Computed values

At the r²SCAN level, rhombohedral As6 In7 P1 (space group R3m) (remark: doubtful: it includes the strain energy of another functional's geometry) shows a heat of formation of -0.38 eV/atom.
According to PBE, orthorhombic Ge1 Li4 O1 S3 (space group Cmc2₁) has a lattice parameter a of 9.503 Å, a unit cell dimension b of 8.784 Å, a unit-cell parameter c of 7.122 Å, a ρ of 2.375 g/cm^3 and a mean nearest-neighbor separation of 2.065 Å.
According to PBEsol+U, Pb2SrTi3O9 (space group Amm2) (on the lattice of Ba2SrTi3O9) has a hole effective mass m_h* harmonically averaged over directions of 0.748 m_e.
According to PBEsol, monoclinic Al3 As2 In1 P2 (space group C2) has a hole effective mass m_h* harmonically averaged over directions of 0.249 m_e.
According to r²SCAN, hexagonal SiC (silicon carbide) (space group P6₃/mmc) has a D(E) averaged from about 0.2 eV below to about 0.2 eV above E_F of 0.084 states/eV per atom and a structural energy difference relative to the R3m form of 860.1 meV/atom.
At the PET-OMat-S (machine-learned potential) level, tetragonal N1 Ta1 Ti1 (space group P4/nmm) shows a volume per atom of 12.9 Å³/atom.
According to PBEsol, rhombohedral LiOH (lithium hydroxide) (space group R3m) has a min. optical phonon freq. at Γ (imag. as negative) of 365.5 1/cm and a direction-averaged optical dielectric constant of 2.618.
According to LDA, trigonal Ge3 Si2 Sn3 (space group P3m1) has a D(E) averaged from about 0.2 eV below to about 0.2 eV above E_F of 0.050 states/eV per atom.
At the PBE level, orthorhombic Ag1 Au1 Te1 (space group Cmcm) (remark: without LO-TO splitting) shows a highest optical phonon frequency at Γ of 181 1/cm.
According to WC, rhombohedral Al1 Ga1 O3 (space group R3m) (-1.6% biaxial strain parallel to (112̄0)) has a hole effective mass m_h* harmonically averaged over directions of 0.786 m_e.
At the PET-OMat-S (machine-learned potential) level, tetragonal Hf1 N2 Ru1 (space group P4/mmm) (remark: without LO-TO splitting) shows a highest optical phonon frequency at Γ of 492 1/cm.
At the r2SCAN+D3(BJ) level, orthorhombic Ag3 Hg2 Zr3 (space group Pmm2) shows a D(E) averaged from about 0.2 eV below to about 0.2 eV above E_F of 0.548 states/eV per atom.
According to r²SCAN, orthorhombic zinc silicon nitride (at p = 20 GPa) (remark: doubtful) has a hole effective mass m_h* harmonically averaged over directions of 1.201 m_e.
According to PET-MAD-S 1.6 (machine-learned potential), ScGeSbTe4 (space group I-4m2) has a heat of formation of -0.42 eV/atom.
According to PBE+D3(BJ), trigonal S1 Se1 Sn1 (space group P3̄m1) (+1.5% biaxial strain parallel to (0001)) (remark: doubtful) has a hole effective mass m_h* harmonically averaged over directions of 0.613 m_e.
According to PBEsol, cubic KH (potassium hydride) (space group Fm3̄m) has an electron effective mass of 0.50 m_e.
According to PBEsol, monoclinic Al3 Ga3 In2 N8 (space group Pm) (Pm ordering, 53% unlike pairs) has a total energy with respect to the Pm configuration with 60% unlike-atom pairs of -0.335 meV/atom.
At the PBE level, cubic ZnIn₂Se₄ (zinc indium selenide) (space group Fd3̄m) shows a ρ of 5.614 g/cm^3, a mean nearest-neighbor separation of 2.605 Å, a lattice parameter a of 11.31 Å and a minimum In–neighbor distance d_min of 2.777 Å. As measured, ZnIn2Se4 (tetragonal) has a density of 5.36 g/cm³ (experimental density).
At the LDA level, hexagonal Ba1 S3 Ta1 (space group P6₃/mmc) (lattice parameters set to BaTiS₃ values) shows a D(E) averaged from about 0.2 eV below to about 0.2 eV above E_F of 0.291 states/eV per atom.
At the PBEsol level, trigonal Ge₃N₄ (germanium(IV) nitride) (space group P31c) (-1.6% biaxial strain parallel to (0001)) shows an electron effective mass of 0.26 m_e.
At the PBEsol level, cubic Al1 Mo1 Ru2 (space group Fm3̄m) shows a D(E) averaged from about 0.2 eV below to about 0.2 eV above E_F of 0.906 states/eV per atom, a mean Fermi velocity ⟨v_F⟩ of 2.549 10⁵ m/s, a VRH shear modulus G of 96.50 GPa, a Young's modulus E in the Hill approximation of 258.2 GPa, an elastic modulus C11 of 359.2 GPa and an elastic modulus C12 of 218.7 GPa.
At the r²SCAN level, a sheet of Cu1 Mn1 S1 Se1 (remark: not the ground state) shows a magnetic moment of 1.00 Bohr magnetons per atom.
According to PBEsol, tetragonal O6 Rb1 Sc1 Ti2 (space group I4̄2m) has a volume per atom of 11.2 Å³/atom.
At the PBEsol+U level, anatase titania (at p = 4 GPa) shows a calculated energy band gap of 2.48 eV. When TiO2 (anatase, I41/amd) at ambient pressure is measured, the band gap is 3.2 eV.
At the PET-OMat-S (machine-learned potential) level, Hf2ZrTiN4 (space group P2/m) (+1% biaxial strain in the (001) plane) shows an energy difference ΔE with respect to the unstrained lattice of 2.829 meV/atom and a ⟨σ_∥⟩ (tension positive) of 3.972 GPa.
According to MACE-MPA-0 (machine-learned potential), monoclinic Co1 Hf1 Ni2 Si4 (space group Pm) has a heat of formation of -0.47 eV/atom.
According to PBEsol, NaLi2Sb (space group Fm-3m) (remark: without LO-TO splitting) has a highest optical phonon frequency at Γ of 303 1/cm.
At the r²SCAN level, VS2O6 (space group P21/c) shows a magnetic moment of 0.11 Bohr magnetons per atom.
According to LDA, tetragonal Cu2 Sn2 Th1 (space group P4/nmm) has a D(E) averaged from about 0.2 eV below to about 0.2 eV above E_F of 0.301 states/eV per atom.
At the PBEsol level, a sheet of RbF (on the lattice of CsF) shows a mean nearest-neighbor separation of 2.672 Å, an out-of-plane distance between the outermost atoms of 2.753 Å and a ⟨d_NN⟩ (Rb site, 5-fold coordination) of 2.867 Å.
At the GW (G0W0 from PBE) level, rock-salt calcium selenide (uniaxially strained by +1.2% along [111]) shows a calculated energy band gap of 3.58 eV. Experimentally, unstrained CaSe (Fm-3m) has a band gap of 3.85 eV.
At the PBE level, rhombohedral C2 Hf1 Zr1 (space group R3̄m) (+3% (0001) biaxial strain, out-of-plane dimension fixed) shows a mean nearest-neighbor separation of 2.383 Å, a minimum distance from Zr to its nearest neighbors of 2.394 Å and a largest Zr–ligand distance in the first coordination shell of 2.398 Å.